## LaZnIn2 [P4/mmm]
PBEsol results
Debye temperature from elastic constants: 257.7 K

## SC16 gallium(III) arsenide [Pa-3]
GFN1-xTB (tight binding) results
mean atomic volume: 22.1 Å³/atom
lab value: GaAs (F-43m): volume 22.59 Å³/atom (diffraction)

## BeZnBr4 [I222]
TASK results
remark: doubtful
hole effective mass mh* harmonically averaged over directions: 3.784 m0

## MgIn2 [R32]
r²SCAN results
intraband plasma frequency ωp (isotropic average): 8.927 eV
in-plane Drude plasma frequency: 8.858 eV
Drude plasma frequency for light polarized along c: 9.063 eV
ρ × λ (directional average): 8.330 10⁻¹⁶ Ω m²
(ρλ)_ab: 8.515 10⁻¹⁶ Ω m²
ρ × λ parallel to the c axis: 7.983 10⁻¹⁶ Ω m²

## HfAuCd2 [F-43m]
SevenNet-l3i5 (machine-learned potential) results
remark: without LO-TO splitting
highest-frequency Γ mode without LO–TO splitting: 122 cm^-1

## CsIn4I5 [I4/m]
r2SCAN+rVV10 results
mean atomic volume: 44.0 Å³/atom

## MgSnS2 [P6_3mc]
rVV10 results
remark: without LO-TO splitting
highest-frequency Γ mode without LO–TO splitting: 365 cm^-1

## TiRu2IrAl2 [Cmmm]
PET-OMat-S (machine-learned potential) results
shear modulus (VRH average): 110.4 GPa
isotropic Young's modulus in the Voigt–Reuss–Hill (VRH) scheme: 282.2 GPa
VRH Poisson's ratio: 0.278
aggregate compressional wave velocity VP: 6.049 km s⁻¹
isotropic aggregate VS: 3.353 km s⁻¹
Debye temperature from elastic constants: 461.5 K